DFT results

1T-NbSe2 (P-3m1), -1% biaxial strain in the (0001) plane / r2SCAN+rVV10 (remark: without LO-TO splitting) / highest-frequency Γ mode without LO–TO splitting 315 cm^-1
ordered Cs1.5Rb0.5PtCl6 (P-4m2, no. 115), [001]–[100] shear strain: +2.25% / DFT (PBE) / average distance from each atom to its closest neighbor 2.648 Å / shortest Pt–neighbor distance in the first coordination shell 2.350 Å / distance from Pt to its farthest first-shell neighbor 2.355 Å
ordered Ba0.5Sr0.5VS3 (P-6m2, no. 187) / DFT (PBEsol) (remark: doubtful: it includes the strain energy of another functional's geometry) / formation energy -1.38 eV/atom
Bi2O2Se (I4/mmm), -2.4% uniaxial strain along [001], other dimensions held / PBEsol+D3(BJ) / lowest optical phonon frequency at Γ (imaginary shown as negative) 78.80 cm^-1
Nb2W2MoS10, freestanding sheet / optB88-vdW / electron work function 6.11 eV
NbGeC2 (P3m1, no. 156) / MACE-MPA-0 (machine-learned potential) / lowest optical phonon frequency at Γ (imaginary shown as negative) 25.78 cm^-1
GeSiO4 (Fmmm) / DFT (PBEsol) / cell volume per atom 19.5 Å³/atom
LiC (Immm, no. 71), -2.25% equibiaxial strain in (100), other strain components zero / DFT (PBE) / average distance from each atom to its closest neighbor 1.700 Å / shortest Li–neighbor distance in the first coordination shell 2.143 Å / distance from Li to its farthest first-shell neighbor 2.523 Å
TiMn5O8 (C2/m) / PBE+U / formation energy -2.32 eV/atom
tetragonal rutile vanadium(IV) oxide / MACE-MPA-0 (machine-learned potential) / cell volume per atom 10.3 Å³/atom [experimental value: volume 9.77 Å³/atom (diffraction)]
InGaP2 (P3m1), -1.5% biaxial strain in the (0001) plane / GFN1-xTB (tight binding) / strain energy 4.819 meV per atom / average in-plane stress (σxx + σyy)/2 (tensile > 0) -2.173 GPa
ordered Ca0.5Sr0.5TiO3 (Pmm2, no. 25) / DFT (PBEsol) / hole effective mass (harmonic mean over directions) 1.299 m₀
MoTeO6 (Pmn21, no. 31) / rev-vdW-DF2 / formation energy -1.36 eV/atom
GeHfO3 (Amm2, no. 38) / r2SCAN meta-GGA (remark: doubtful: it includes the strain energy of another functional's geometry) / formation energy -2.62 eV/atom
SrNbO2Se (P4/mmm, no. 123) / DFT (PBE) (remark: doubtful: it includes the strain energy of another functional's geometry) / formation energy -2.04 eV/atom
NaAuRe2O8 (I-4, no. 82), at 1.5 GPa / BLYP / hole effective mass (harmonic mean over directions) 4.243 m₀
stannite Cu2ZnGeTe4 / DFT-LDA / formation energy -0.15 eV/atom
Janus SnSSe / HSE06 hybrid DFT / calculated bandgap energy 1.47 eV [experimental value: SnSSe (alloy, P-3m1): band gap 1.59 eV (nanostructure, diffuse reflectance)]
HfNbRe2 (C2/m) / DFT (PBEsol) / mean density of states in a window of roughly ±0.2 eV centred on EF 0.533 states/eV per atom / Fermi velocity averaged over the Fermi surface 6.060 10⁵ m/s
niobia (Pbam, no. 55), (010)-plane biaxial strain: -0.75% / HSE06@PBE / calculated bandgap energy 4.44 eV [experimental value: unstrained Nb2O5 (phase not stated): band gap 3.4 eV (approximate)]
cubic diarsenic trioxide / r2SCAN+D3(BJ) / average electron effective mass 1.31 m₀
SnWO5 (Pm, no. 6), (001)-plane biaxial strain: -1.6% / DFT (PBE) (remark: doubtful) / hole effective mass (harmonic mean over directions) 2.132 m₀
half-Heusler LuNiBi (F-43m), -0.5% biaxial strain in the (001) plane / DFT (PBE) (remark: doubtful: the gap is so narrow that the bands may be crossed or inverted) / calculated minimum direct energy gap 0.385 eV
CuFe2S4 (Fd-3m, no. 227), at 1.5 GPa / r2SCAN meta-GGA / mean density of states in a window of roughly ±0.4 eV centred on EF 0.500 states/eV per atom / spin polarization around the Fermi energy -61.65 %